1. Li2BaSrAs2 (P-3m1, trigonal): HSE06 calculated minimum direct band gap 1.689 eV
2. Cu2TeBr6 (R-3, rhombohedral), +2.4% strain applied along the [1-100] axis: rVV10 calculated minimum direct band gap 1.001 eV
3. NbIrSn (F-43m, cubic), biaxial ε∥ = -1.6%, (001) plane: SCAN calculated minimum direct band gap 1.265 eV
4. In5P2As3 (Cm), at 6 GPa: r2SCAN+rVV10 calculated minimum direct band gap 0.900 eV [observed: In5P2As3 (alloy, F-43m): band gap = 0.79 eV (film, 77 K, photoluminescence)]
5. CsK3Cl4 (Cmmm, orthorhombic), biaxial ε∥ = +1.5%, (010) plane: HSE06 calculated minimum direct band gap 6.121 eV, strain energy Es 1.778 meV atom⁻¹, half-trace of the in-plane stress tensor (compression negative) 0.519 GPa
6. ScGa2Al2N5 (R3m, rhombohedral), biaxial ε∥ = -1%, (0001) plane: GW (G0W0 from HSE06) calculated minimum direct band gap 4.202 eV
7. CdHgSTe (Pmm2): PBEsol0 (remark: doubtful: the run may have ended in a false, metastable or unconverged electronic or spin state) calculated minimum direct band gap 0.169 eV
8. InGa4Al2As7 (R3m, rhombohedral), with the lattice vectors of InGa4Al2P7: HSE06 calculated minimum direct band gap 1.770 eV
9. TiSiO4 (Cmmm, orthorhombic): CAM-B3LYP calculated minimum direct band gap 5.873 eV
10. InAlP2 (I-42d, tetragonal), (001) in-plane biaxial strain of +3%, no out-of-plane cell relaxation: LDA calculated minimum direct band gap 1.301 eV [observed: Al0.5In0.5P (alloy, F-43m): smallest direct gap = 2.69 eV (film, 5 K)]
11. thortveitite-type Sc2Ge2O7, biaxial ε∥ = +0.75%, (100) plane: r2SCAN calculated minimum direct band gap 5.093 eV
12. InGa2AlP4 (Amm2, orthorhombic): HSE06 calculated minimum direct band gap 2.160 eV
13. NaSnSb (R3m, rhombohedral): HSE06 calculated minimum direct band gap 0.587 eV
14. MgSnN2 (I-42d, tetragonal), +2% strain applied along the [100] axis: HSE06 calculated minimum direct band gap 2.135 eV [observed: unstrained MgSnN2 (alloy, Fm-3m): band gap = 2.3 eV]
15. Y2CF2 (P-3m1): DD-RSH-CAM calculated minimum direct band gap 2.506 eV
16. HfTiSi2O8 (C222, orthorhombic), -1.5% strain applied along the [010] axis: BLYP calculated minimum direct band gap 2.456 eV
17. Rb2SICl3Br2 (Fmm2, orthorhombic), with the lattice vectors of Cs2SICl3Br2: DD-r2SCANH calculated minimum direct band gap 3.354 eV
18. BaAg2TiF8 (P2/m, monoclinic), biaxial ε∥ = +1.5%, (100) plane: r2SCAN+rVV10 calculated minimum direct band gap 2.304 eV
19. BeCu2SiS4 (I-42m): HSE06 calculated minimum direct band gap 2.880 eV
20. AgHfNbO5 (C2/c), on the lattice of AgHfVO5: LDA calculated minimum direct band gap 2.015 eV
21. kesterite Ag2ZnGeS4, with the lattice vectors of Ag2ZnSiS4: DD-r2SCANH calculated minimum direct band gap 2.547 eV [observed: unstrained Ag2ZnGeS4 (tetragonal, I-42m): band gap = 2.5 eV]
22. Sr2GeN2F2 (P-3m1, trigonal): TASK calculated minimum direct band gap 3.188 eV
23. paratellurite (TeO2), biaxial ε∥ = -1%, (110) plane: WC calculated minimum direct band gap 2.870 eV [observed: unstrained TeO2 (alpha-TeO2 (paratellurite), P41212): smallest direct gap = 3.79 eV (powder, diffuse reflectance spectroscopy)]
24. HgI2 (Cmc21), at 2 GPa: PBEsol+D3(BJ) (remark: doubtful) calculated minimum direct band gap 1.107 eV [observed: HgI2 (P42/nmc) at ambient pressure: band gap = 2.13 eV (300 K)]
25. 4H-ZnS: HSE06 calculated minimum direct band gap 3.435 eV [observed: band gap = 3.85 eV (4H)]
26. RuGa2 (Fddd, orthorhombic), under 3 GPa pressure: HSE06 calculated minimum direct band gap 1.560 eV
27. GaNbO4 (I-4m2, tetragonal): M06-SX calculated minimum direct band gap 4.092 eV
28. YScSbAsO8 (I-4m2): LDA calculated minimum direct band gap 2.798 eV
29. CsLaIn2I6 (R3, rhombohedral), (0001) in-plane biaxial strain of +1.6%, no out-of-plane cell relaxation: r2SCAN+D3(BJ) calculated minimum direct band gap 2.579 eV
30. TiSiC2 (P3m1, trigonal), under 9 GPa pressure: DD-r2SCANH calculated minimum direct band gap 1.510 eV
31. AlGa3TiO8 (Cm, monoclinic), under 15 GPa pressure: r2SCAN calculated minimum direct band gap 3.280 eV
32. K4H2ClBr (P2/m, monoclinic), under 6 GPa pressure: HSE06 calculated minimum direct band gap 5.435 eV